First-principles data

SOGGA gives monoclinic Al₃AgTi₂ [P2/m] a near-Fermi-level density of states (DOS, window half-width ≈ 0.4 eV) of 0.519 states/eV per atom. PET-MAD-S 1.6 (machine-learned potential) predicts that orthorhombic bismuth tungstate [Aea2] (-0.75% uniaxial strain along [010]) has a volume per atom of 13.9 Å³ per atom. Experimentally, unstrained Bi2WO6 (Pca21) has a volume of 13.53 Å³/atom (296 K, diffraction).